Computed values

We ran r2SCAN on an isolated sheet of GeO and found that its ionization potential is 5.91 eV. We ran PBE on BaSnO₃ (Cmmm, orthorhombic) (on the lattice of PbSnO3) and found that its shear modulus (Hill average) is 94.67 GPa, its Young's modulus (Hill average) is 234.2 GPa, its Poisson's ratio (Hill average) is 0.237, its longitudinal speed of sound in a polycrystal is 6.252 km/s and its transverse speed of sound in a polycrystal is 3.670 km/s. Measurements on BaSnO3 (cubic, Pm-3m) find a transverse speed of sound of 3333 m/s (single crystal, 298 K, flux-grown). Measurements on unstrained BaSnO3 (Pm-3m) find a Young's modulus of 244 GPa (powder, ultrasonic pulse-echo), a Poisson's ratio of 0.221 (polycrystal, 95% dense, ultrasonic pulse-echo) and a longitudinal speed of sound of 6.373 km/s (polycrystal, 95% dense, ultrasonic pulse-echo). Measurements on unstrained BaSnO3 (cubic, Pm-3m) find a shear modulus of 99.9 GPa (ceramic).